GaSe, 2D sheet by HSE06@PBE => electron affinity 3.7 eV
Zn3GaAlO6 (space group R3m) by r2SCAN => hole mass (harmonic mean over directions) 1.190 m_e
LiNiRhO4 (space group Imma) by PBE+U => computed gap between filled and empty bands at the mesh's k-points, which can be wider than the band gap (0 if under 0.1 eV) 0.00 eV
Al4SeS3 (space group P3m1) by PBE+D3(BJ) => volume 22 Å³ per atom
CuRhAl2 (space group P4/mmm) by PBEsol => resistivity times mean free path, ρλ (in the basal plane) 8.150 10⁻¹⁶ Ω m², resistivity times mean free path, ρλ (along c) 13.43 10⁻¹⁶ Ω m²
NiTl2O4 (space group Pnma) by r2SCAN => largest spin moment on one atom 1.640 μB
CoNi4Si10 (space group I4/mmm) by SevenNet-l3i5 (machine-learned potential) => volume 13 Å³ per atom
BiSbTe3, 2D sheet by PBE => lattice constant a 4.369 Å, lattice constant b 7.586 Å, mean distance to the nearest neighbour 3.065 Å, height between the outermost atoms 7.526 Å
A15 Nb3Sn (space group Pm-3n) by PET-MAD-S 1.6 (machine-learned potential) => volume 19 Å³ per atom; vs lab value: volume 18.33 Å³/atom (diffraction)
PtNi5Al2 (space group R-3m), at 2 GPa by PBE => density of states within about 0.2 eV of the Fermi level 0.760 states/eV per atom
BaCd2S3 (space group Cmmm), at 4 GPa by r2SCAN => density of states within about 0.2 eV of the Fermi level 0.054 states/eV per atom
ordered YIn0.5Ga0.5O3 (space group R3) by rSCAN (remark: doubtful: it includes the strain energy of another functional's geometry) => formation energy -2.8 eV per atom
ordered Ge0.2Si0.8 (space group Imma) by PBE => density 2.925 g/cm³, mean distance to the nearest neighbour 2.381 Å, lattice constant a 3.903 Å, lattice constant b 3.904 Å, lattice constant c 27.57 Å, mean distance from the Ge site to its 4 nearest neighbours 2.412 Å
TaMoS3Se (space group P3m1) by vdW-DF => density of states within about 0.2 eV of the Fermi level 0.445 states/eV per atom
HfTa2C3 (space group P-3m1) by PBE => volume 12 Å³ per atom
cubic PbTiO3 (space group Pm-3m), lattice parameters set to BaTiO3 values by GW (G₀W₀@PBE) => computed smallest direct gap 2.815 eV
Ba2SrIrO6 (space group Fm-3m) by PBEsol (remark: not the ground state) => lattice constant a 8.525 Å, density 6.973 g/cm³, mean distance to the nearest neighbour 2.181 Å
Cr2Tl (space group I4/mmm), -1.5% equibiaxial strain in (001) by PBEsol (remark: without LO-TO splitting) => highest zone-center phonon 353 cm⁻¹
ZnSiN2 (space group P3m1), at 3 GPa by GW (G₀W₀@PBE) => computed smallest direct gap 1.681 eV
BSb (space group P63/mmc) by LDA => volume 22 Å³ per atom
ordered Sn0.0625Si0.4375Ge0.5 (space group P-4m2), at 2 GPa by PET-OMat-S (machine-learned potential) => volume 22 Å³ per atom
hexagonal La2O3, (0001)-plane biaxial strain: -3%, cell clamped out of plane by PET-MAD-S 1.6 (machine-learned potential) => energy relative to the unstrained cell 32.41 meV/atom, mean in-plane stress, positive in tension -11.41 GPa
Zr2CSi (space group Pmmn), at 3 GPa by LDA => density of states within about 0.2 eV of the Fermi level 0.266 states/eV per atom
wurtzite AlSb (space group P63mc), -1.2% biaxial strain in the (11-20) plane by PBE => strain normal to the (11-20) plane 0.794 %
Ti3NbSi2Ge2 (space group Pmmm) by LDA => volume 15 Å³ per atom
ordered W0.5Mo0.5S1.5Se0.5 (space group P3m1) by PBEsol => hole mass (harmonic mean over directions) 0.769 m_e
AlN, uniaxial strain ∥ [0001]: +1.6% by revPBE => hole mass (harmonic mean over directions) 0.740 m_e
Ta2Nb4AsP5 (space group Imm2), +2% uniaxial strain along [001] by r2SCAN => computed band gap 0.0 eV
TaNbO5 (space group P2/m), -1.2% equibiaxial strain in (001) by optB88-vdW (remark: doubtful) => electron effective mass 0.75 electron masses
hexagonal CdSe by revPBE+D3(BJ) => volume 29 Å³ per atom; vs lab value: volume 28.05 Å³/atom (diffraction)
O (space group P3221) by vdW-DF-C09 => hole mass (harmonic mean over directions) 3.352 m_e
h-BN (space group P63/mmc), (0001)-plane biaxial strain: -2.25%, cell clamped out of plane by rev-vdW-DF2 (remark: without LO-TO splitting) => highest zone-center phonon 1474 cm⁻¹; vs lab value: unstrained BN (hexagonal, AA' stacking, P63/mmc): highest zone-centre phonon 1366 cm⁻¹ (Raman spectroscopy)